Calculations on the (010) surface of CdSb (space group Pbca) (12.2 Å film) with DFT (LDA) yield an electron affinity of 4.25 eV.
Calculations on the (010) surface of TaVO₄ (space group Cmmm) (13.3 Å slab) with MACE-MPA-0 (machine-learned potential) yield a surface energy of 0.48 J/m2.
With PBE+D3(BJ), we obtain for an ultrathin sheet of GaInSe₂ (space group P3m1) (3 ML) (remark: doubtful) an ionization potential of 5.10 eV.
Calculations on NbInP₂Br₂ (space group Pm) with PBE+D3(BJ) yield a lattice constant a of 6.030 Å, a lattice constant b of 3.675 Å, a lattice constant c of 6.712 Å, a density of 4.807 g/cm³, a mean distance to the nearest neighbour of 2.532 Å and a β of the conventional cell of 94.03 °.
With DFT-r2SCAN, we obtain for Cd₄MgSTe₄ (space group Cm) an electron effective mass of 0.13 m_e.
With DFT-r2SCAN, we obtain for the (11-20) surface of ZnMgO₂ (space group P3m1) (9.8 Å slab) an electron affinity of 3.24 eV.
With HSE06@PBE, we obtain for the (001) surface of beta-Li2SO4 (space group P21/c) (8.0 Å film) a calculated band gap of 7.41 eV.
With DFT-PBEsol, we obtain for clinopyroxene CoCaSi₂O₆ a largest spin moment on one atom of 2.534 μB. Measurements on it find an ordered moment of 3.3 μB (for Co, neutron powder diffraction).
With WC, we obtain for the (111) surface of L12-ordered PtFe₃ (6.4 Å slab) a work function of 4.94 eV.
Calculations on the (110) surface of rock salt RbBr (space group Fm-3m) (7.3 Å slab) with DFT-PBEsol yield a surface energy of 0.22 J/m2.
Calculations on a neutral vacancy on the thallium sublattice (VTl) in AlTlPAs (space group P3m1) (36-atom supercell, referenced to the pure elements) with PET-OMat-S (machine-learned potential) yield a formation energy of 0.84 eV.
Calculations on an ultrathin sheet of 3R-WS₂ (2 ML) with PBE+D3(BJ) yield a cleavage energy of 0.58 J/m2.
With optB88-vdW, we obtain for an ultrathin sheet of Sb₄Se₃S₃ (space group P2/m) (1-layer-thick film) a cleavage energy of 0.40 J/m2.
With HSE06@PBE, we obtain for LaYTaNbO8 (space group C2) a calculated band gap of 5.80 eV.
With DFT-r2SCAN, we obtain for the (010) surface of GaInS₂Te (space group Imm2) (15.0 Å slab) an ionization potential of 5.50 eV.
Calculations on Sn₂Au₂ScLu (space group P-4m2) with DFT-PBEsol (remark: doubtful: it includes the strain energy of another functional's geometry) yield an energy of mixing from ScAuSn and LuAuSn in the F-43m structure of 3.410 meV/atom.
Calculations on the (110) surface of ZnLi₂Ge (space group F-43m) (4.3 Å slab) with DFT-PBEsol yield a surface energy of 0.68 J/m2.
With DFT-HSE06, we obtain for a neutral Mn vacancy in MnPS3 (space group C2/m) (30-atom cell) a calculated widest gap near the Fermi level of 1.823 eV, a calculated gap between filled and empty levels of 0.000 eV, a net spin moment of the cell of 3 μB and a largest spin moment on one atom of 4.397 μB. Measurements on undoped MnPS3 (C2/m) find an optical gap of 2.94 eV (with localised transitions between d levels at lower energies, at 5 K).
Calculations on a substitutional zinc impurity at the gallium site (ZnGa) (6-fold site) in inverse spinel Ga₂MgO₄ (space group Imma) (site fraction 1/8) with DFT-PBEsol yield a substitution energy of 2.96 eV.
With revPBE+D3(BJ), we obtain for a sheet of GeAsSe (space group Pnna) (1 layer) an electron affinity of 3.62 eV.
With DFT-PBEsol, we obtain for the (110) surface of α-Ta (9.3 Å slab) a mean distance to the nearest neighbour of 2.757 Å, a distance between the film's outermost nuclei of 6.757 Å and a shortest distance between two atoms of 2.757 Å.
Calculations on the (100) surface of LaSi₂TaO₈ (space group I-4m2) (3.4 Å slab) with HSE06@PBE yield a calculated smallest direct gap of 3.813 eV.
With SCAN, we obtain for neutral oxygen at an interstitial site (Oᵢ) in AlB2-type HfB₂ (space group P6/mmm) (24-atom simulation cell, B-rich chemical potentials) (remark: doubtful: it includes the strain energy of another functional's geometry) a formation energy of 1.77 eV.
With DFT-PBEsol, we obtain for Ga₃In₂PAs₄ (space group R3m) a lowest optical phonon at the zone centre (negative if imaginary) of 36.67 cm⁻¹.